VNb2WSe8 [Pmm2]
functional: PBEsol+SOC
DOS near E$_{F}$ (about ±0.4 eV): 0.519 states/eV per atom
largest on-site spin moment: 1.027 μB
largest single-atom μ$_{orb}$ (magnitude): 0.007 μB

cubic Pd$_{4}$RuTa [F$\bar{4}$3m]
functional: MS-B86bl
formation energy per atom: 0.1 eV per atom

trigonal CMoNNb [P3m1]
functional: r2SCAN-L
theoretical energy band gap: 0.0 eV

tetragonal BePb$_{3}$S$_{4}$ [P4/mmm]
functional: PET-MAD-S 1.6 (machine-learned potential)
lowest ω$_{opt}$(Γ) (< 0 if imaginary): -363.0 cm^-1

orthorhombic AsBi$_{5}$Ga$_{6}$ [C222]
functional: PET-MAD-S 1.6 (machine-learned potential)
bulk elastic modulus: 45 GPa

monoclinic Ag$_{2}$CdGeSe$_{3}$Te [Cm]
functional: GGA-PBEsol
mean atomic volume: 27 A^3/atom

trigonal CdPb$_{5}$S$_{3}$Te$_{3}$ [P3m1]
functional: WC
mean atomic volume: 28 A^3/atom

6H-zinc sulfide
functional: GGA-PBEsol
mean atomic volume: 19 A^3/atom
expt.: ZnS (10-layer polytype, P63mc): volume = 19.76 Å³/atom (diffraction)

Bi2O3 [R3m]
functional: DSH
theoretical smallest direct gap: 4.595 eV
expt.: Bi2O3 (β, tetragonal, P-421c): band gap = 2.58 eV

cubic CuInLi$_{2}$ [F$\bar{4}$3m], on the lattice of Li2AgIn
functional: r2SCAN meta-GGA
DOS near E$_{F}$ (about ±0.2 eV): 0.336 states/eV per atom
Fermi-surface average of v$_{F}$: 9.879 10⁵ m/s

tetragonal ordered Hf$_{0.25}$Zr$_{0.75}$PtPd$_{2}$ [I4/mmm]
functional: PET-OMat-S (machine-learned potential)
bulk elastic modulus: 185 GPa

rhombohedral Fe$_{3}$Ni$_{5}$ [R$\bar{3}$m], +1.6% biaxial strain in the (0001) plane
functional: GGA-PBEsol
unit-cell edge length a: 2.507 angstrom
c lattice constant: 48.15 angstrom
calculated density: 8.761 g cm⁻³
average nearest-neighbor distance ⟨d$_{NN}$⟩: 2.465 angstrom
minimum distance from Ni to its nearest neighbors: 2.460 angstrom
maximum first-shell bond length around nickel: 2.507 angstrom

rhombohedral Bi$_{2}$KO$_{6}$Ru [R3], -2.4% biaxial strain in the (0001) plane
functional: r2SCAN meta-GGA
DOS near E$_{F}$ (about ±0.2 eV): 0.285 states/eV per atom
spin polarization near the Fermi level: -46.29 %
largest on-site spin moment: 1.799 μB

hexagonal Fe$_{3}$Ir [P6$_{3}$/mmc], +3% biaxial strain in the (0001) plane
functional: r2SCAN meta-GGA
mean atomic volume: 12 A^3/atom

AtBr2F [Cmc21]
functional: HSE06+D3
remark: doubtful: it relaxed to a cell whose proportions differ from the given one's by over 8%
theoretical energy band gap: 2.3 eV

tetragonal ordered Sn$_{0.2}$Ge$_{0.8}$S$_{0.6}$Te$_{0.4}$ [I4mm]
functional: GGA-PBEsol
formation energy per atom: -0.2 eV per atom

WSe2 [P-6m2], +3% biaxial strain in the (0001) plane
functional: HSE06+D3
theoretical smallest direct gap: 1.664 eV
directionally averaged hole effective mass (harmonic mean): 0.726 mₑ
strain energy per atom: 26.65 meV/atom
mean biaxial stress (tension positive): 6.581 GPa
expt.: WSe2 (1H monolayer, P63/mmc): hole mass = 0.4 m_e (monolayer, doped, scanning SET compressibility); WSe2 (P63/mmc): smallest direct gap = 1.69 eV (as the energy of the A exciton, extrapolated to 0 K, by reflectance contrast spectroscopy, on a flake 20 nm thick)

rhombohedral CuScTe$_{2}$ [R$\bar{3}$m]
functional: HISS
remark: without LO-TO splitting
highest Γ-point phonon frequency: 246 cm^-1

cubic Pt$_{7}$Zr [Fm$\bar{3}$m]
functional: PET-OMAD-S (machine-learned potential)
isotropic shear modulus μ (Hill approximation): 77.88 GPa
E$_{VRH}$: 211.0 GPa
C$_{11}$: 312.0 GPa
C$_{12}$: 206.3 GPa
C$_{44}$: 101.0 GPa
Hill-averaged Poisson ratio: 0.354

tetragonal NpTe$_{2}$ [P4/nmm]
functional: GGA-PBEsol
DOS near E$_{F}$ (about ±0.2 eV): 2.557 states/eV per atom
spin polarization near the Fermi level: 92.98 %
largest on-site spin moment: 3.893 μB

monoclinic Pd$_{3}$Si$_{4}$ [C2/m], +3% biaxial strain in the (100) plane, other dimensions held
functional: SOGGA11
theoretical energy band gap: 0.0 eV

trigonal Ge$_{2}$MgS$_{2}$Te [P$\bar{3}$m1]
functional: TASK
electron band mass: 0.27 mₑ

Zr2CoAs2 [P63/mmc]
functional: GGA-PBEsol
DOS near E$_{F}$ (about ±0.2 eV): 0.517 states/eV per atom
largest on-site spin moment: 0.485 μB

trigonal As$_{2}$F$_{2}$O$_{6}$Ti [P$\bar{3}$m1]
functional: r2SCAN+D3(BJ)
calculated density: 3.657 g cm⁻³
average nearest-neighbor distance ⟨d$_{NN}$⟩: 1.693 angstrom
unit-cell edge length a: 5.492 angstrom
average distance from the As site to its 4 nearest neighbors: 1.671 angstrom

monoclinic Ba$_{3}$Bi$_{4}$Sc$_{2}$ [C2/m], +1.5% biaxial strain in the (100) plane, other dimensions held
functional: GGA-PBEsol
remark: doubtful: the gap is so narrow that the bands may be inverted
electron band mass: 0.71 mₑ

monoclinic Br$_{5}$Cu$_{3}$K$_{2}$ [C2/m]
functional: r2SCAN meta-GGA
theoretical energy band gap: 1.8 eV

trigonal Cd$_{5}$SSe$_{5}$Zn [P3m1], -3% biaxial strain in the (0001) plane, other dimensions held
functional: GW (G₀W₀@r2SCAN)
theoretical energy band gap: 1.6 eV

CO2 [Cmce]
functional: M06-HF
theoretical energy band gap: 14.9 eV

orthorhombic Ag$_{2}$Al$_{5}$Cu [Cmmm], -2.25% biaxial strain in the (010) plane, other dimensions held
functional: GGA-PBEsol
DOS near E$_{F}$ (about ±0.2 eV): 0.335 states/eV per atom
strain energy per atom: 13.51 meV/atom
mean biaxial stress (tension positive): -6.451 GPa

orthorhombic AsGa$_{5}$Se$_{4}$ [Immm]
functional: GGA-PBEsol
mean atomic volume: 20 A^3/atom

rhombohedral Mo$_{2}$Ta$_{2}$W$_{3}$ [R$\bar{3}$m]
functional: TASK
DOS near E$_{F}$ (about ±0.2 eV): 0.366 states/eV per atom

tetragonal Na$_{3}$NiO$_{2}$ [P4$_{2}$/mnm], spins alternating (001) planes
functional: GGA-PBEsol
remark: doubtful: the average over energy may be far from the value at the Fermi level itself, and can even change the other way
DOS near E$_{F}$ (about ±0.4 eV): 0.473 states/eV per atom